PET-MAD-S 1.6 (machine-learned potential) run on MgLaAgPb2 in I-4m2 (remark: without LO-TO splitting) finished: highest Γ-point phonon frequency = 224 cm^-1
HSE06 run on Gd2HfN2S2 in I4/mmm finished: highest spin moment of any atom = 6.865 μB
PBEsol run on Cu2SiSTe2 in I4mm (remark: doubtful) finished: D(E) averaged from about 0.2 eV below to about 0.2 eV above EF = 0.338 states/eV per atom
HSE06 run on BaLa5S8 in I-4 finished: compression modulus = 72 GPa
revTPSS run on In2AlPAs2 in P-3m1 finished: calculated band gap = 0.00 eV
mBEEF run on AgCu in P4/mmm finished: D(E) averaged from about 0.2 eV below to about 0.2 eV above EF = 0.286 states/eV per atom, Fermi-surface average of vF = 10.48 10⁵ m/s
r2SCAN run on CdHg2Se3 in F222 (remark: doubtful: the k-mesh, or the interpolation on it, may be too coarse) finished: D(E) averaged from about 0.2 eV below to about 0.2 eV above EF = 0.266 states/eV per atom
HSE06 run on InAlSe2 in P4/mmm, on the lattice of InSbSe2 finished: calculated band gap = 0.00 eV
PET-MAD-S 1.6 (machine-learned potential) run on HgMg4Te5 in R3m finished: volume per atom = 34.1 Å³ per atom
r2SCAN run on LiLu2FeO6 in R-3, parallel (FM) spin order finished: calculated band gap = 1.13 eV
CHGNet 0.3.0 (machine-learned potential) run on TiAl2 in Cmmm, at 6 GPa finished: volume per atom = 15.2 Å³ per atom; vs experiment: TiAl2 (Cmmm) at ambient pressure: volume 16.09 Å³/atom (diffraction)
HSE06 run on TaReTe4 in Pmma finished: calculated band gap = 0.82 eV
HISS run on InGaSe2 in Imma (remark: doubtful: it includes the strain energy of another functional's geometry) finished: ΔE vs. P4/mmm order = -14.83 meV atom⁻¹
r2SCAN-L run on K2BaIrO5 in Immm, under 2 GPa finished: volume per atom = 15.5 Å³ per atom
RS-DDH run on cyanogen in Pbca finished: calculated band gap = 8.58 eV
HSE06+D3(BJ) run on Hf4ZrTiS2Se10 in P1, (001) biaxial strain, ε∥ = +3%, ε⊥ = 0 finished: calculated band gap = 1.14 eV
SevenNet-l3i5 (machine-learned potential) run on GaInCr2O8 in P-3m1 finished: volume per atom = 15.8 Å³ per atom
r2SCAN run on V2Ir3Ag in P4/mmm finished: D(E) averaged from about 0.2 eV below to about 0.2 eV above EF = 1.008 states/eV per atom
PET-OMAD-S (machine-learned potential) run on LaCuGa in P63/mmc finished: min. optical phonon freq. at Γ (imag. as negative) = -45.99 cm^-1
EAM (force field) run on TaCo2Al5 in I4/mmm (remark: doubtful: it relaxed to a cell whose proportions differ from the given one's by over 8%) finished: c44 = 56.76 GPa, VRH Poisson's ratio = 0.388, longitudinal acoustic velocity (polycrystalline average) = 5.212 km s⁻¹, S-wave velocity of the polycrystalline material = 2.229 km s⁻¹, ΘD (elastic) = 303.3 K
r2SCAN run on K4Ge4As2SbP in Cm finished: CBM effective mass = 0.13 m₀
r2SCAN run on V5MnFe4 in P4/mmm (remark: doubtful; without LO-TO splitting) finished: highest Γ-point phonon frequency = 293 cm^-1
TM run on RuCu3Ga5 in I-4m2 (remark: doubtful: it includes the strain energy of another functional's geometry) finished: formation energy per atom = 0.04 eV/atom
HSE06 run on ZnPb4SSe4 in I4/m finished: calculated Eg (direct) = 1.459 eV
rev-vdW-DF2 run on SnTeSe4 in C2/m (remark: without LO-TO splitting) finished: highest Γ-point phonon frequency = 228 cm^-1
r2SCAN run on IrRh3Al12 in Imm2 finished: lattice parameter along the a axis = 4.257 Å, cell length b = 15.48 Å, c lattice constant = 7.373 Å, mass density = 5.637 g/cm³, mean nearest-neighbor separation = 2.501 Å, shortest Rh–X distance (X in the first shell) = 2.444 Å
DD-PBE0 run on Cd3Zn5S4Se4 in P3m1 finished: calculated band gap = 1.86 eV
MACE-MPA-0 (machine-learned potential) run on Cd3HfRh8 in P3m1 finished: volume per atom = 16.3 Å³ per atom
PET-MAD-S 1.6+D3(BJ) (machine-learned potential) run on HgB2C8N8 in P-3m1 finished: volume per atom = 16.8 Å³ per atom
SCAN0 run on In2Ge2O5 in P-3m1 finished: photon energy at which the absorption coefficient reaches 10 μm⁻¹ = 3.103 eV, reflectance at 589 nm = 23.12 %, RI at 589 nm = 2.851, extinction coefficient κ (λ = 589 nm) = 0.059, RI at 193 nm = 2.478, extinction coefficient κ (λ = 193 nm) = 1.547
r2SCAN run on NaLi2AcP2 in P-3m1, uniaxial [0001] strain of +0.8% finished: median of the optical transition energies = 4.341 eV
BEEF-vdW run on Pd8Ga6SnGe in R3 finished: volume per atom = 16.2 Å³ per atom